Simulation summary

PET-OMat-S (machine-learned potential) run on trigonal ScInN₂ (P3m1) finished: VRH shear modulus G = 50.11 GPa, E_VRH = 133.0 GPa, elastic modulus C11 = 211.4 GPa, elastic modulus C12 = 105.2 GPa, elastic modulus C13 = 90.93 GPa, elastic modulus C33 = 166.7 GPa
rev-vdW-DF2 run on monoclinic AlBN₂ (Cm), (001) biaxial strain, ε = +1% finished: VRH shear modulus G = 95.95 GPa, E_VRH = 248.3 GPa, E_strained − E_unstrained = 2.791 meV per atom, average in-plane normal stress (+ tensile, − compressive) = 4.948 GPa, Poisson's ratio from the Hill-averaged bulk and shear moduli = 0.294
SevenNet-l3i5 (machine-learned potential) run on tetragonal WMoC (I4̄m2) finished: VRH shear modulus G = 77.08 GPa, E_VRH = 208.5 GPa, elastic modulus C11 = 496.8 GPa, elastic modulus C12 = 189.7 GPa, elastic modulus C13 = 170.9 GPa, elastic modulus C33 = 233.9 GPa
PET-OMAD-S (machine-learned potential) run on tetragonal Sc₂YN₃ (I4/mmm) finished: VRH shear modulus G = 145.6 GPa, E_VRH = 345.1 GPa, elastic modulus C11 = 377.8 GPa, elastic modulus C12 = 91.12 GPa, elastic modulus C13 = 80.43 GPa, elastic modulus C33 = 382.9 GPa
PET-OMAD-S (machine-learned potential) run on monoclinic Cu₃ScGa₂O₆ (C2/m) finished: VRH shear modulus G = 53.91 GPa, E_VRH = 144.8 GPa, highest Gamma-point phonon wavenumber of the calculated cell = 688.4 cm^-1, excess enthalpy over a mechanical mixture of R3̄m CuGaO₂ and R3̄m CuScO₂ = 27.93 meV per atom, Poisson's ratio from the Hill-averaged bulk and shear moduli = 0.343, longitudinal sound velocity v_l (polycrystalline) = 6.299 km s⁻¹
GGA-PBEsol run on tetragonal In₂GaSb₃ (I4̄m2) finished: VRH shear modulus G = 22.58 GPa, E_VRH = 58.06 GPa, elastic modulus C11 = 78.45 GPa, elastic modulus C12 = 21.83 GPa, elastic modulus C13 = 34.87 GPa, elastic modulus C33 = 66.17 GPa
GGA-PBE run on antifluorite Li₂Se (Fm3̄m) finished: VRH shear modulus G = 26.40 GPa, E_VRH = 62.82 GPa, elastic modulus C11 = 66.62 GPa, elastic modulus C12 = 17.34 GPa, elastic modulus C44 = 27.64 GPa, highest Gamma-point phonon wavenumber of the calculated cell = 452.2 cm^-1
GGA-PBEsol run on HfSTe (F-43m) finished: VRH shear modulus G = 19.46 GPa, E_VRH = 50.22 GPa, elastic modulus C11 = 62.46 GPa, elastic modulus C12 = 28.69 GPa, elastic modulus C44 = 21.40 GPa, Poisson's ratio from the Hill-averaged bulk and shear moduli = 0.290
MACE-MPA-0 (machine-learned potential) run on cubic RuCu₂Al (F4̄3m) finished: VRH shear modulus G = 56.34 GPa, E_VRH = 153.1 GPa, elastic modulus C11 = 207.5 GPa, elastic modulus C12 = 166.7 GPa, elastic modulus C44 = 107.9 GPa, Poisson's ratio from the Hill-averaged bulk and shear moduli = 0.358
PET-OMAD-S (machine-learned potential) run on Au2Bi (Fd-3m), at 6 GPa finished: VRH shear modulus G = 33.27 GPa, E_VRH = 93.09 GPa, elastic modulus C11 = 189.1 GPa, elastic modulus C12 = 136.4 GPa, elastic modulus C44 = 38.88 GPa, Poisson's ratio from the Hill-averaged bulk and shear moduli = 0.399
PET-OMAD-S (machine-learned potential) run on rhombohedral GeSnSSe (R3m) finished: VRH shear modulus G = 25.87 GPa, E_VRH = 65.26 GPa, elastic modulus C11 = 90.70 GPa, elastic modulus C12 = 27.36 GPa, elastic modulus C13 = 33.14 GPa, elastic modulus C33 = 52.92 GPa
PET-OMAD-S (machine-learned potential) run on tetragonal HfH₂ finished: VRH shear modulus G = 30.72 GPa, E_VRH = 86.44 GPa, elastic modulus C11 = 216.2 GPa, elastic modulus C12 = 135.6 GPa, elastic modulus C13 = 133.5 GPa, elastic modulus C33 = 169.9 GPa
EAM (force field) run on PdPt3 (Pm-3m) finished: VRH shear modulus G = 64.07 GPa, E_VRH = 178.7 GPa, highest Gamma-point phonon wavenumber of the calculated cell = 182.5 cm^-1, ΔE_mix vs. Fm3̄m Pd and Fm3̄m Pt = 2.102 meV per atom, Poisson's ratio from the Hill-averaged bulk and shear moduli = 0.395, longitudinal sound velocity v_l (polycrystalline) = 4.378 km s⁻¹
PET-OMAD-S (machine-learned potential) run on tetragonal BGaP₂ (P4̄m2) finished: VRH shear modulus G = 70.41 GPa, E_VRH = 175.3 GPa, elastic modulus C11 = 216.3 GPa, elastic modulus C12 = 47.15 GPa, elastic modulus C13 = 74.98 GPa, elastic modulus C33 = 205.8 GPa
GGA-PBEsol run on InAs, external pressure of 1.5 GPa finished: VRH shear modulus G = 26.48 GPa, E_VRH = 69.69 GPa, elastic modulus C11 = 85.57 GPa, elastic modulus C12 = 51.95 GPa, elastic modulus C44 = 35.90 GPa, Poisson's ratio from the Hill-averaged bulk and shear moduli = 0.316; vs experiment: InAs (F-43m) at ambient pressure: shear modulus = 28 GPa, Young's modulus = 76 GPa (polycrystal), C44 = 39.59 GPa (single crystal, 293 K), Poisson's ratio = 0.282 (isotropic average of measured elastic constants); InAs (cubic, F-43m) at ambient pressure: C11 = 84.4 GPa, C12 = 45 GPa (single crystal, 298 K, adiabatic)
GGA-PBEsol run on BAl2As2Sb (I-4m2) finished: VRH shear modulus G = 39.68 GPa, E_VRH = 101.4 GPa, elastic modulus C11 = 134.4 GPa, elastic modulus C12 = 30.77 GPa, elastic modulus C13 = 55.13 GPa, elastic modulus C33 = 136.9 GPa
PET-OMAD-S (machine-learned potential) run on Hf2Au (I4/mmm) finished: VRH shear modulus G = 42.28 GPa, E_VRH = 114.5 GPa, elastic modulus C11 = 179.7 GPa, elastic modulus C12 = 79.42 GPa, elastic modulus C13 = 127.8 GPa, elastic modulus C33 = 157.9 GPa
GGA-PBEsol run on RbYS2 (R-3m), +1.6% biaxial strain in the (0001) plane finished: VRH shear modulus G = 27.74 GPa, E_VRH = 68.44 GPa, elastic modulus C11 = 84.66 GPa, elastic modulus C12 = 21.83 GPa, elastic modulus C13 = 24.13 GPa
GGA-PBEsol run on alpha-GeTe, (0001) biaxial strain, ε = +0.75% finished: VRH shear modulus G = 31.16 GPa, E_VRH = 75.18 GPa, elastic modulus C11 = 102.8 GPa, elastic modulus C12 = 17.13 GPa, elastic modulus C13 = 24.95 GPa; vs experiment: unstrained GeTe (R3m): shear modulus = 20 GPa (resonant ultrasound spectroscopy at room temperature), Young's modulus = 50.9 GPa (resonant ultrasound spectroscopy at room temperature)
r²SCAN run on double perovskite Cs₂AgInBr₆ (Fm3̄m) finished: VRH shear modulus G = 11.16 GPa, E_VRH = 29.39 GPa, elastic modulus C11 = 42.72 GPa, elastic modulus C12 = 18.63 GPa, elastic modulus C44 = 10.61 GPa
GGA-PBEsol run on cubic NaH (Fm3̄m) finished: VRH shear modulus G = 20.40 GPa, E_VRH = 47.72 GPa, elastic modulus C11 = 47.67 GPa, elastic modulus C12 = 12.30 GPa, elastic modulus C44 = 22.43 GPa, highest Gamma-point phonon wavenumber of the calculated cell = 839.9 cm^-1
PET-MAD-S 1.6 (machine-learned potential) run on L12 YPt₃ (Pm3̄m) finished: VRH shear modulus G = 68.93 GPa, E_VRH = 180.0 GPa, elastic modulus C11 = 231.4 GPa, elastic modulus C12 = 116.3 GPa, elastic modulus C44 = 77.76 GPa, Poisson's ratio from the Hill-averaged bulk and shear moduli = 0.306
PET-OMAD-S (machine-learned potential) run on wurtzite BP (P63mc) finished: VRH shear modulus G = 137.6 GPa, E_VRH = 321.8 GPa, total energy per atom referenced to the zinc-blende (B3) structure = 14.22 meV per atom, Poisson's ratio from the Hill-averaged bulk and shear moduli = 0.170, empirically predicted hardness H_V = 20.77 GPa, longitudinal sound velocity v_l (polycrystalline) = 10.73 km s⁻¹; vs experiment: BP (F-43m): shear modulus = 136 GPa, Young's modulus = 324 GPa, Poisson's ratio = 0.19; BP (sphalerite, F-43m): microindentation hardness = 37 GPa (low-temperature form)
PET-OMAD-S (machine-learned potential) run on tetragonal NaPb (P4/mmm) finished: VRH shear modulus G = 12.59 GPa, E_VRH = 32.45 GPa, elastic modulus C11 = 48.44 GPa, elastic modulus C12 = 18.18 GPa, elastic modulus C13 = 18.07 GPa, elastic modulus C33 = 30.85 GPa
PET-OMAD-S (machine-learned potential) run on CsCl-type CuY finished: VRH shear modulus G = 33.67 GPa, E_VRH = 87.45 GPa, elastic modulus C11 = 111.9 GPa, elastic modulus C12 = 52.62 GPa, elastic modulus C44 = 36.68 GPa, Poisson's ratio from the Hill-averaged bulk and shear moduli = 0.299; vs experiment: C11 = 116 GPa, C12 = 48.4 GPa (300 K, experiment quoted from Morris et al. 2004), C44 = 32.3 GPa (300 K, experiment quoted from Morris et al. 2004), Poisson's ratio = 0.3 (from measured elastic constants)
PET-OMat-S (machine-learned potential) run on tetragonal IrPtNiAl₃ (P4mm) finished: VRH shear modulus G = 68.38 GPa, E_VRH = 182.8 GPa, elastic modulus C11 = 259.8 GPa, elastic modulus C12 = 142.2 GPa, elastic modulus C13 = 165.5 GPa, elastic modulus C33 = 214.7 GPa
PET-OMAD-S (machine-learned potential) run on orthorhombic ZrCo₂Si₂ (Fmmm) finished: VRH shear modulus G = 106.6 GPa, E_VRH = 267.5 GPa, highest Gamma-point phonon wavenumber of the calculated cell = 504.1 cm^-1, Poisson's ratio from the Hill-averaged bulk and shear moduli = 0.255, longitudinal sound velocity v_l (polycrystalline) = 6.953 km s⁻¹, transverse sound velocity v_t of the polycrystalline aggregate = 3.987 km s⁻¹
GGA-PBEsol run on Mg2SiSe4 (Fd-3m) finished: VRH shear modulus G = 29.53 GPa, E_VRH = 76.84 GPa, elastic modulus C11 = 94.43 GPa, elastic modulus C12 = 49.38 GPa, elastic modulus C44 = 35.39 GPa, Poisson's ratio from the Hill-averaged bulk and shear moduli = 0.301
GGA-PBEsol run on zinc-blende BeSe (F4̄3m) finished: VRH shear modulus G = 54.17 GPa, E_VRH = 132.8 GPa, elastic modulus C11 = 132.5 GPa, elastic modulus C12 = 54.80 GPa, elastic modulus C44 = 67.70 GPa
GGA-PBEsol run on AlAs, +3% axial strain in the [001] direction finished: VRH shear modulus G = 39.15 GPa, E_VRH = 98.76 GPa, E_strained − E_unstrained = 4.746 meV per atom, uniaxial stress σ (positive in tension) = 2.305 GPa, Poisson's ratio from the Hill-averaged bulk and shear moduli = 0.261; vs experiment: unstrained AlAs (F-43m): shear modulus = 42.4 GPa, Young's modulus = 116 GPa, Poisson's ratio = 0.27
PET-OMAD-S (machine-learned potential) run on cubic Al₄Sb₃P (P4̄3m) finished: VRH shear modulus G = 29.59 GPa, E_VRH = 75.75 GPa, highest Gamma-point phonon wavenumber of the calculated cell = 361.4 cm^-1, excess enthalpy over a mechanical mixture of F4̄3m AlSb and F4̄3m AlP = 39.78 meV per atom, Poisson's ratio from the Hill-averaged bulk and shear moduli = 0.280, empirically predicted hardness H_V = 4.468 GPa
PET-OMAD-S (machine-learned potential) run on tetragonal Ti₂ZrC₃ (I4/mmm) finished: VRH shear modulus G = 156.8 GPa, E_VRH = 385.1 GPa, elastic modulus C11 = 439.1 GPa, elastic modulus C12 = 169.9 GPa, elastic modulus C13 = 96.05 GPa, elastic modulus C33 = 523.5 GPa